| Formula | Symmetry | Case | Functional | Remark | Result | experiment |
|---|---|---|---|---|---|---|
| melilite-type Sr2CdGe2OS6 | - | - | LDA | - | electron effective mass 0.24 m₀ | - |
| Sn4GeSSe9 | Cm | - | r2SCAN+D3(BJ)+SOC | doubtful | electron effective mass 0.44 m₀ | - |
| zircon-type LuVO4 | I41/amd | - | WC | - | average volume per atom 12.7 A^3/atom | volume = 12.80 Å³/atom (298 K, diffraction) |
| Hf4BiAsP2 (11-20) | P-6m2 | film thickness 7.5 Å | HSE | - | DOS near E_F (about ±0.2 eV) 0.410 states/eV per atom | - |
| Zr5Ir3 | P63/mcm | Ru substituting for Ir, 1 in 12 | GGA-PBEsol | - | ΔE_sub 0.90 eV | - |
| BaSrTaNbO6 | F-43m | - | mBEEF | - | theoretical band-gap energy 0.00 eV | - |
| Ni3Fe (0001) | P63/mmc | film thickness 4.0 Å | PBEsol+DMFT | - | theoretical band-gap energy 0.00 eV | - |
| Ti5Ru6As (001) | Immm | film thickness 19.3 Å | r2SCAN+D3(BJ) | - | E_surf 3.37 J m-2 | - |